Simulation summary

PBEsol gives tetragonal digallium pentatelluride (space group I4/m) (under uniaxial strain of +1.2% in the [001] direction) (remark: without LO-TO splitting) a highest optical phonon frequency at Γ of 225 cm^-1.
r2SCAN predicts that white tin (tin) (under uniaxial strain of +3% in the [110] direction) has a bulk resistivity at room temperature of 11 micro-ohm cm. In experiments on unstrained Sn (I41/amd), the resistivity is 12 μΩ cm (293 K).
sX-LDA predicts that orthorhombic SrVNO2 (space group Ima2) (using the SrTaNO2 cell parameters) has a calculated E_gap of 0.0 eV.
PBEsol predicts that Ruddlesden-Popper Ba2SnO4 (space group I4/mmm) (+4.5% uniaxial strain along [100]) has a volume of 17 Å3/atom. Experimentally, unstrained Ba2SnO4 (I4/mmm) has a volume of 16.17 Å³/atom (diffraction).
PBEsol gives trigonal Ba2MgO3 (space group P-3m1) a lowest optical-branch frequency at the BZ center (negative for an imaginary mode) of 39.38 cm^-1, a mean electronic dielectric constant ε∞ of 4.431, a directionally averaged long-wavelength refractive index of 2.105 and a Δn (ne − no) of -0.003.
r2SCAN gives cubic calcium metagermanate (space group Pm-3m) (using the CaSiO3 cell parameters) a mean distance to the closest neighbouring atom of 1.933 Å and an average distance from the Ge site to its 6 nearest neighbors of 1.785 Å.
HSE12s predicts that orthorhombic NbIr (space group Cmmm) has a mean density of states in a window of roughly ±0.2 eV centred on EF of 0.576 states/eV per atom and a Fermi-surface average of vF of 4.602 10⁵ m/s.
HSEsol gives MgScCu2 (space group Fm-3m) a mean density of states in a window of roughly ±0.2 eV centred on EF of 0.543 states/eV per atom, a Fermi-surface average of vF of 6.129 10⁵ m/s, a GH of 38.65 GPa, a Young's modulus (Voigt–Reuss–Hill average) of 100.7 GPa, a single-crystal elastic constant C11 of 119.3 GPa and a single-crystal elastic constant C12 of 67.77 GPa.
PBEsol predicts that tetragonal BaRh2Ge2 (space group I4/mmm) has a density of 7.943 g/cm3, a mean distance to the closest neighbouring atom of 2.624 Å, a cell parameter a of 4.171 Å, a lattice constant c of 11.74 Å and an average distance from the Rh site to its 4 nearest neighbors of 2.430 Å.
HSE06 predicts that NiFe5 (space group P2/m) has a formation energy per atom of 0.0 eV atom⁻¹.
r2SCAN predicts that tetragonal AlBF4 (space group I-42m) has a formation energy per atom of -2.4 eV atom⁻¹.
r2SCAN+SOC predicts that Cd3Hg2STe4 (space group Imm2) (remark: doubtful: the gap is so narrow that the bands may be crossed or inverted) has a calculated E_gap of 0.1 eV.
HSE06 gives Ag2O3 (space group Fdd2) (-1.5% uniaxial strain along [001]) a volume of 13 Å3/atom. Experiment gives unstrained Ag2O3 (Fdd2) a volume of 12.36 Å³/atom (diffraction).
MACE-MPA-0 (machine-learned potential) predicts that tetragonal RuCo4Al5 (space group P4/mmm) has a formation energy per atom of -0.6 eV atom⁻¹.
HSE06 predicts that orthorhombic Cs2P2SO5 (space group Imm2) (under biaxial strain of -1% in the (001) plane) has a calculated E_gap of 5.6 eV.
r2SCAN gives rhombohedral BaInCu2 (space group R3m) a volume of 25 Å3/atom.
PBEsol predicts that wurtzite cadmium sulphide (space group P63mc) (under uniaxial strain of +3% in the [0001] direction) has a strain energy per atom of 4.527 meV per atom and a uniaxial stress (tension positive) of 2.091 GPa.
PET-OMat-S (machine-learned potential) gives cubic Co7Al (space group Fm-3m) (under uniaxial strain of +1.5% in the [001] direction) a lowest optical-branch frequency at the BZ center (negative for an imaginary mode) of 85.18 cm^-1.
MACE-MPA-0 (machine-learned potential) gives monoclinic Y2ScNa3O6 (space group C2/m) a lowest optical-branch frequency at the BZ center (negative for an imaginary mode) of 112.8 cm^-1.
PBEsol predicts that orthorhombic ScGa2AlN4 (space group Pmm2) (under uniaxial strain of +1% in the [100] direction) has a volume of 12 Å3/atom.
rVV10 gives hexagonal VWS2Te2 (space group P-6m2) a mean density of states in a window of roughly ±0.2 eV centred on EF of 0.726 states/eV per atom, a spin polarization around the Fermi energy of -34.70 %, a GH of 21.95 GPa, a Young's modulus (Voigt–Reuss–Hill average) of 56.47 GPa, a single-crystal elastic constant C11 of 107.3 GPa and a single-crystal elastic constant C12 of 49.30 GPa.
PBEsol gives orthorhombic Cu2CdSiS4 (space group Pmn21) (under uniaxial strain of +0.75% in the [010] direction) a calculated direct band gap of 1.068 eV. When unstrained Cu2CdSiS4 (orthorhombic, Pmn21) is measured, the band gap is 2.45 eV.
N12 gives cubic antiperovskite K3OI (remark: without LO-TO splitting) a highest optical phonon frequency at Γ of 197 cm^-1.
GFN1-xTB (tight binding) gives PbSiGe6 (space group I-4) (+1% biaxial strain in the (001) plane) a volume of 26 Å3/atom.
HSE06 gives hexagonal ScIn3O6 (space group P-6m2) a volume of 13 Å3/atom.
LDA gives monoclinic SnSi2Ge (space group Cm) a volume of 23 Å3/atom.
HISS+SOC predicts that tetragonal BaPtGe3 (space group I4mm) has a calculated E_gap of 0.0 eV.
PET-OMAD-S (machine-learned potential) predicts that Pb5Ge2Si3 (space group R3m) has a formation energy per atom of 0.3 eV atom⁻¹.
PBEsol gives orthorhombic SrPbHf2S5O (space group Imm2) (remark: doubtful: the cell and its end members may not have kept one structure) a ΔE_mix vs. Imm2 SrPbHf2O6 and Imm2 SrPbHf2S6 of 43.20 meV per atom.
TASK gives orthorhombic InGa3NP2As (space group Pmm2) (under biaxial strain of +3% in the (001) plane) a calculated direct band gap of 0.838 eV.
mBEEF gives tetragonal Mg2Hf2Ti (space group I4/mmm) a mean density of states in a window of roughly ±0.2 eV centred on EF of 0.630 states/eV per atom.
LDA gives ScInAlN3 (space group P3m1) an electron effective mass m* of 0.52 m_e.